We ran DFT-PBEsol on GaCo3N [Pm-3m] and found that its unit cell dimension a is 3.696 Å, its density ρ is 8.571 g/cm3 and its ⟨dNN⟩ is 2.001 Å.
We ran DFT-PBE on MgZnO2 [P3m1] (P3m1 order with 33% unlike pairs) and found that its unit cell dimension a is 3.298 Å, its unit cell dimension c is 15.64 Å, its density ρ is 4.113 g/cm3 and its ⟨dNN⟩ is 1.996 Å.
We ran DFT-r2SCAN on In4B4As3Sb5 [Pmm2] (+0.75% [100] uniaxial strain) and found that its unit cell dimension a is 3.997 Å, its unit-cell parameter b is 3.975 Å, its unit cell dimension c is 24.07 Å, its density ρ is 5.801 g/cm3, its ⟨dNN⟩ is 2.397 Å and its minimum first-shell coordination distance d_min of Sb is 2.341 Å.
When ordered NbAs0.25P0.75 [Pmm2] (-0.75% [010] uniaxial strain) is calculated with DFT-PBEsol, the unit cell dimension a is 3.346 Å, the unit-cell parameter b is 3.332 Å, the unit cell dimension c is 11.40 Å, the density ρ is 7.045 g/cm3, the ⟨dNN⟩ is 2.526 Å and the minimum first-shell coordination distance d_min of P is 2.512 Å.
When Bi2Cr4O9F2 [C2/m] is calculated with PBE+U, the unit cell dimension a is 14.63 Å, the unit-cell parameter b is 3.798 Å, the unit cell dimension c is 10.41 Å and the conventional-cell β is 134.2 degrees.
When VTaO5 [P2_1/m] is calculated with DFT-r2SCAN, the unit cell dimension a is 3.915 Å, the unit-cell parameter b is 3.722 Å, the unit cell dimension c is 12.40 Å, the density ρ is 5.733 g/cm3, the ⟨dNN⟩ is 1.796 Å and the conventional-cell β is 90.08 degrees.
We ran DFT-PBE on Ru5W2Ta3 [P2/m] (+1% (001) biaxial strain) and found that its unit cell dimension a is 7.037 Å, its unit-cell parameter b is 3.031 Å, its unit cell dimension c is 7.471 Å, its density ρ is 14.89 g/cm3, its ⟨dNN⟩ is 2.641 Å and its minimum first-shell coordination distance d_min of Ru is 2.621 Å.
When ordered Ga0.5Al0.5N [P3m1] (-2.4% (0001) biaxial strain) is calculated with DFT-PBE, the unit cell dimension a is 3.095 Å, the unit cell dimension c is 5.200 Å, the density ρ is 4.799 g/cm3, the ⟨dNN⟩ is 1.901 Å, the minimum first-shell coordination distance d_min of Al is 1.889 Å and the longest Al bond length in the first coordination shell is 1.899 Å.
We ran DFT-PBEsol on SnSi6C7 [R3m] (+1.2% uniaxial strain along [0001]) and found that its unit cell dimension a is 3.145 Å, its unit cell dimension c is 54.94 Å, its density ρ is 3.931 g/cm3, its ⟨dNN⟩ is 1.909 Å, its minimum first-shell coordination distance d_min of Si is 1.855 Å and its longest Si bond length in the first coordination shell is 1.924 Å.
When Fe6Pb4O13 [Fmm2] is calculated with PBE+U, the unit cell dimension a is 13.31 Å, the unit-cell parameter b is 13.59 Å and the unit cell dimension c is 9.501 Å.
We ran DFT-r2SCAN on defect chalcopyrite CdGa2Se4 [I-4] (+3% biaxial strain in the (001) plane) and found that its unit cell dimension a is 5.988 Å, its unit cell dimension c is 10.42 Å, its density ρ is 5.046 g/cm3, its ⟨dNN⟩ is 2.461 Å, its minimum first-shell coordination distance d_min of Ga is 2.422 Å and its longest Ga bond length in the first coordination shell is 2.429 Å. In the lab, unstrained CdGa2Se4 (I-4) shows a = 5.743, c = 10.756 Å (structure refinement). In the lab, unstrained CdGa2Se4 (defect chalcopyrite, I-4) shows a density of 5.32 g/cm³.
When Al2LuYO6 [P-3m1] is calculated with DFT-PBE, the unit cell dimension a is 3.440 Å, the unit cell dimension c is 11.52 Å, the density ρ is 5.820 g/cm3 and the ⟨dNN⟩ is 1.944 Å.
We ran DFT-PBE on SnGe2STe2 [Cm] (-1% [010] uniaxial strain) and found that its unit cell dimension a is 7.682 Å, its unit-cell parameter b is 4.163 Å, its unit cell dimension c is 10.36 Å, its density ρ is 5.533 g/cm3, its ⟨dNN⟩ is 2.717 Å and its minimum first-shell coordination distance d_min of Sn is 2.744 Å.
When ordered Ta0.75Nb0.25C [C2/m] is calculated with DFT-r2SCAN, the unit cell dimension a is 10.49 Å, the unit-cell parameter b is 3.161 Å, the unit cell dimension c is 5.478 Å, the density ρ is 12.70 g/cm3, the ⟨dNN⟩ is 2.231 Å and the conventional-cell β is 100.1 degrees.
We ran DFT (LDA) on CuGaSe2 [Pmn21] and found that its unit cell dimension a is 3.941 Å, its unit-cell parameter b is 7.796 Å, its unit cell dimension c is 5.510 Å, its density ρ is 5.713 g/cm3, its ⟨dNN⟩ is 2.350 Å and its minimum first-shell coordination distance d_min of Ga is 2.338 Å. In the lab, CuGaSe2 (chalcopyrite, I-42d) shows a density of 5.56 g/cm³.
When W4CrN5 [I4/m] (at 3 GPa) is calculated with DFT-PBEsol, the unit cell dimension a is 6.829 Å, the unit cell dimension c is 4.197 Å, the density ρ is 14.55 g/cm3, the ⟨dNN⟩ is 2.084 Å and the average of the 6 shortest interatomic distances from the Cr site is 2.058 Å.
We ran DFT-PBE on Mg2AuIn [Pmm2] (+1% biaxial strain in the (010) plane) and found that its unit cell dimension a is 3.496 Å, its unit-cell parameter b is 4.479 Å, its unit cell dimension c is 5.466 Å, its density ρ is 6.992 g/cm3, its ⟨dNN⟩ is 2.915 Å and its minimum first-shell coordination distance d_min of In is 2.991 Å.
When AgNaB2 [P-6m2] (P = 6 GPa) is calculated with DFT-PBE, the unit cell dimension a is 4.297 Å, the unit cell dimension c is 3.152 Å, the density ρ is 5.024 g/cm3, the ⟨dNN⟩ is 2.028 Å and the average of the 3 shortest interatomic distances from the Na site is 2.481 Å.
We ran DFT-PBEsol on Ni2Co2Fe3 [Cm] (+3% (010) biaxial strain) and found that its unit cell dimension a is 8.645 Å, its unit-cell parameter b is 3.865 Å, its unit cell dimension c is 4.746 Å, its density ρ is 8.481 g/cm3, its ⟨dNN⟩ is 2.380 Å and its minimum first-shell coordination distance d_min of Ni is 2.375 Å.
We ran DFT-PBEsol on PdAg2O2 [Immm] and found that its unit cell dimension a is 2.984 Å, its unit-cell parameter b is 4.505 Å, its unit cell dimension c is 9.911 Å, its density ρ is 8.829 g/cm3 and its ⟨dNN⟩ is 2.128 Å. In experiments on it, a = 3.008 Å (X-ray powder diffraction, on the paper's own axes).
We ran PBE+U on Mn3Sr2F10 [C2/m] and found that its unit cell dimension a is 18.53 Å, its unit-cell parameter b is 6.240 Å, its unit cell dimension c is 7.969 Å and its conventional-cell β is 110.0 degrees.
When BiNbLi2O6 [R3] (-1.5% (0001) biaxial strain) is calculated with DFT-PBEsol, the unit cell dimension a is 5.265 Å, the unit cell dimension c is 14.38 Å, the density ρ is 5.942 g/cm3, the ⟨dNN⟩ is 2.002 Å, the minimum first-shell coordination distance d_min of Bi is 2.057 Å and the longest Bi bond length in the first coordination shell is 2.198 Å.
We ran DFT-PBEsol on Sc2YLaO6 [P-3m1] and found that its unit cell dimension a is 3.644 Å, its unit cell dimension c is 12.20 Å, its density ρ is 4.898 g/cm3, its ⟨dNN⟩ is 2.102 Å, its minimum first-shell coordination distance d_min of O is 2.012 Å and its longest O bond length in the first coordination shell is 2.104 Å.
When ordered Ba0.5Sr0.5CaSn [Pmn2_1] is calculated with DFT-PBEsol, the unit cell dimension a is 5.190 Å, the unit-cell parameter b is 8.525 Å, the unit cell dimension c is 9.550 Å, the density ρ is 4.264 g/cm3, the ⟨dNN⟩ is 3.296 Å and the minimum first-shell coordination distance d_min of Sn is 3.186 Å.